{"formula": "KNa2Sb", "sg": "Fm-3m, cubic", "case": "under an applied pressure of 6 GPa", "xc": "GGA-PBEsol", "unit-cell parameter a [Å]": 7.208, "density [g/cm^3]": 3.669, "nearest-neighbor distance averaged over all atoms [Å]": 3.121, "minimum distance from K to its nearest neighbors [Å]": 3.121, "distance from potassium to the furthest atom in its first coordination sphere [Å]": 3.121, "relative volume change [%]": -17.55, "observed": "KNa2Sb (Fm-3m) at ambient pressure: a = 7.727 Å (X-ray diffraction)"}
{"formula": "TaRuNiAl", "sg": "P4mm", "xc": "GGA-PBEsol", "average volume per atom [Å³ per atom]": 13.8}
{"formula": "LiAsH6", "sg": "R-3", "xc": "PET-MAD-S 1.6+D3(BJ) (machine-learned potential)", "average volume per atom [Å³ per atom]": 8.8}
{"formula": "HfTa3C4", "sg": "Pm-3m, cubic", "xc": "GGA-PBE", "remark": "doubtful", "ΔE_mix vs. Fm-3m TaC and Fm-3m HfC [meV per atom]": -17.90}
{"formula": "B2 RuAl", "sg": "Pm-3m", "xc": "LDA", "average DOS within approximately ±0.2 eV of the Fermi level [states/eV per atom]": 0.753, "mean magnitude of the group velocity on the Fermi surface [10⁵ m/s]": 5.826, "G_H [GPa]": 119.8, "VRH Young's modulus [GPa]": 307.1, "C11 [GPa]": 360.0, "C12 [GPa]": 171.1, "observed": "shear modulus = 106 GPa (polycrystal, experimental column of Table 8), Young's modulus = 267 GPa (B2)"}
{"formula": "cubic BaCl2", "sg": "Fm-3m", "xc": "optB88-vdW", "average volume per atom [Å³ per atom]": 32.7, "observed": "volume = 32.95 Å³/atom (diffraction)"}
{"formula": "KCu2Se2", "sg": "I4/mmm, tetragonal", "xc": "PET-OMAD-S (machine-learned potential)", "formation energy per atom [eV atom⁻¹]": -0.54}
{"formula": "alpha-GeTe", "sg": "R3m", "case": "-1% biaxial strain in the (0001) plane", "xc": "r²SCAN", "remark": "without LO-TO splitting", "highest Γ-point phonon frequency [cm^-1]": 162, "observed": "unstrained GeTe (rhombohedral, R3m): highest zone-centre phonon = 122 cm⁻¹ (A1 mode, Raman)"}
{"formula": "RuAl2", "sg": "I4/mmm, tetragonal", "xc": "MACE-MPA-0 (machine-learned potential)", "formation energy per atom [eV atom⁻¹]": -0.69}
{"formula": "diamond cubic Sn", "case": "under an applied pressure of 6 GPa", "xc": "GFN1-xTB (tight binding)", "remark": "without LO-TO splitting", "highest Γ-point phonon frequency [cm^-1]": 237, "observed": "Sn (alpha (diamond cubic), Fd-3m): highest zone-centre phonon = 196.7 cm⁻¹ (film, 300 K, Raman mapping)"}
{"formula": "FeAsS", "sg": "P2_1/c, monoclinic", "xc": "GGA-PBEsol", "bulk modulus K [GPa]": 165, "observed": "bulk modulus = 123 GPa (powder, synchrotron X-ray diffraction in a diamond anvil cell to 28.2 GPa)"}
{"formula": "1T-SnS2", "case": "ε_biax = +0.5% in the (0001) plane", "xc": "r²SCAN0", "calculated E_g [eV]": 2.87, "observed": "unstrained SnS2 (2H, P-3m1): band gap = 2.2 eV (indirect)"}
{"formula": "ordered In0.5Al0.5P0.5As0.5", "sg": "P3m1, trigonal", "case": "ε_biax = +0.75% in the (0001) plane", "xc": "GGA-PBEsol", "average volume per atom [Å³ per atom]": 24.3}
{"formula": "HfTaC2", "sg": "P4/mmm", "xc": "PET-OMAD-S (machine-learned potential)", "average volume per atom [Å³ per atom]": 11.5}
{"formula": "rhombohedral Al4C3", "case": "uniaxial [0001] strain of +2.25%", "xc": "GGA-PBEsol", "calculated lowest direct bandgap [eV]": 1.903}
{"formula": "ordered Mg0.75Zn0.25O", "sg": "I4/mmm, tetragonal", "case": "ε_biax = +2.4% in the (001) plane", "xc": "GGA-PBEsol", "G_H [GPa]": 98.58, "VRH Young's modulus [GPa]": 240.8, "C11 [GPa]": 211.7, "C12 [GPa]": 84.29, "C13 [GPa]": 106.0}
{"formula": "CsSbF6", "sg": "R-3, rhombohedral", "xc": "GGA-PBEsol", "lowest zone-center optical phonon frequency (negative if imaginary) [cm^-1]": 52.93}
{"formula": "ordered Ge0.25Si0.75", "sg": "Fmm2, orthorhombic", "case": "uniaxial [100] strain of +1%", "xc": "GGA-PBEsol", "aggregate shear-wave velocity V_S [km s⁻¹]": 3.719, "Debye temperature from elastic wave velocities [K]": 440.5}
{"formula": "Mg2TiSiO6", "sg": "R3, rhombohedral", "xc": "PET-OMAD-S (machine-learned potential)", "aggregate shear-wave velocity V_S [km s⁻¹]": 5.045, "Debye temperature from elastic wave velocities [K]": 789.6}
{"formula": "A15 Mo3Al", "sg": "Pm-3n", "case": "at 6 GPa", "xc": "LDA", "average DOS within approximately ±0.2 eV of the Fermi level [states/eV per atom]": 0.378}
{"formula": "3C-SiC", "sg": "F-43m, cubic", "case": "uniaxial ε_[110] = +2.4%, ε_⊥ = 0", "xc": "LDA", "remark": "doubtful: differences from other cells or methods may come from unequal k-meshes, smearings or other settings", "electron effective mass [m₀]": 0.30, "observed": "unstrained SiC (zincblende, F-43m): electron mass = 0.31 m_e"}
{"formula": "rock-salt HfN", "sg": "Fm-3m", "case": "at 20 GPa", "xc": "r²SCAN", "total EPC strength λ": 0.810, "300 K electron mean free path [nm]": 5.721}
{"formula": "CdCl2-type CdBr2", "case": "uniaxial ε_[11-20] = +4.5%, ε_⊥ = 0", "xc": "HSE06@PBE", "calculated lowest direct bandgap [eV]": 3.776, "observed": "unstrained CdBr2 (R-3m): band gap = 4.5 eV"}
{"formula": "InBN2", "sg": "P-4m2", "xc": "GGA-PBEsol", "remark": "without LO-TO splitting", "highest Γ-point phonon frequency [cm^-1]": 880}